Computed values

## CrV2Te4 (space group Cm)
PET-OMat-S (machine-learned potential) results
remark: doubtful: it relaxed to a cell whose proportions differ from the given one's by over 8%
average volume per atom: 24 Å^3/atom

## CoFe8 (space group I4/mmm)
GGA-PBEsol results
average volume per atom: 11 Å^3/atom

## AlAuCu2 (space group P4/mmm)
AM05 results
average volume per atom: 13 Å^3/atom

## FeIn2BiO6 (space group R3)
HSE06 results
remark: not the ground state
average volume per atom: 13 Å^3/atom

## Ga2PbIr2 (space group P6_3/mmc)
HSE06 results
average volume per atom: 18 Å^3/atom

## Al2Ni2PtCu (space group Amm2), -1.6% uniaxial strain parallel to [001]
GGA-PBEsol results
average volume per atom: 12 Å^3/atom

## Cs2CoSeSF (space group Cm), -1% uniaxial strain along [11-20]
PET-OMat-S+D3(BJ) (machine-learned potential) results
average volume per atom: 23 Å^3/atom

## PF3 (space group Ama2), -1.5% biaxial strain in the (100) plane
rev-vdW-DF2 results
average volume per atom: 17 Å^3/atom

## C24H12 (space group P21/c), at 3 GPa
r²SCAN+D3(BJ)-ATM results
average volume per atom: 8 Å^3/atom
experiment: C24H12 (P21/c) at ambient pressure: volume = 9.92 Å³/atom (diffraction)

## Pd2ScSb (space group Immm)
GGA-PBEsol results
average volume per atom: 17 Å^3/atom

## Mo2Gd2O7 (space group C2/m)
GGA-PBEsol results
average volume per atom: 16 Å^3/atom

## HgCd4S5 (space group I-4)
HSE06 results
average volume per atom: 26 Å^3/atom

## MnN (space group I4/mmm)
GGA-PBEsol results
average volume per atom: 8 Å^3/atom

## Hf2Ge2TiO10 (space group R3m)
GGA-PBEsol results
average volume per atom: 10 Å^3/atom

## SnK2Br6 (space group I4/m)
HSE06 results
average volume per atom: 35 Å^3/atom

## CdCl2-type CoCl2
r²SCAN+rVV10 results
average volume per atom: 20 Å^3/atom
experiment: volume = 21.09 Å³/atom (diffraction)

## C5H4O3 (space group P21/c), at 6 GPa
HSE06+D3 results
average volume per atom: 8 Å^3/atom
experiment: C5H4O3 (P21/c) at ambient pressure: volume = 9.97 Å³/atom (120 K, diffraction)

## CuZn7 (space group Fmmm)
LDA results
remark: doubtful: it relaxed to a cell whose proportions differ from the given one's by over 8%
average volume per atom: 12 Å^3/atom

## chalcopyrite AlAgTe2, under 1.5 GPa
GGA-PBEsol results
average volume per atom: 29 Å^3/atom
experiment: AlAgTe2 (I-42d) at ambient pressure: volume = 29.31 Å³/atom (diffraction)

## Pt5Cr (space group Cmmm)
GGA-PBEsol results
average volume per atom: 15 Å^3/atom

## Pb3WS4Se4 (space group R3m)
GGA-PBEsol results
average volume per atom: 30 Å^3/atom

## Ag2BaGeSSe3 (space group Cm), -0.75% uniaxial strain parallel to [100]
r²SCAN results
average volume per atom: 26 Å^3/atom

## Ta10Nb3 (space group P-1), at 12 GPa
r²SCAN results
average volume per atom: 17 Å^3/atom

## Ta5Sb (space group P2/m)
r²SCAN results
average volume per atom: 18 Å^3/atom